Simulation summary

When Sn2OF5 (space group C2/m) is calculated with PBE, the V/N is 15.3 A^3/atom. Experiment gives Sn2OF5 (C2/m) a volume of 14.19 Å³/atom (293 K, diffraction).

We ran PBEsol on lanthanum vanadium oxide (LaVO3) (space group R-3c) and found that its V/N is 11.7 A^3/atom. Measurements on LaVO3 (Pnma) find a volume of 12.11 Å³/atom (diffraction).

We ran PBE on ZrHf3Si4 (space group Pmm2) and found that its V/N is 17.9 A^3/atom.

When silver oxide (AgO) (space group P42/mmc) (biaxially strained by +1.5% in the (001) plane) is calculated with PBEsol, the V/N is 14.5 A^3/atom. In experiments on unstrained AgO (C2/c), the volume is 13.33 Å³/atom (diffraction).

We ran PET-OMat-S+D3(BJ) (machine-learned potential) on AlSbO4 (space group P3121) and found that its V/N is 15.1 A^3/atom.

When lead zirconium titanium oxide (Pb3Zr2TiO9) (space group Amm2) is calculated with SevenNet-l3i5 (machine-learned potential), the V/N is 14.5 A^3/atom.

We ran PBE on ordered Hf0.75Zr0.25O2 (space group Pmm2) (uniaxial strain ∥ [010]: +2%) and found that its V/N is 11.4 A^3/atom.

When Ca3S2Se (space group P-6m2) is calculated with PBEsol, the V/N is 23.6 A^3/atom.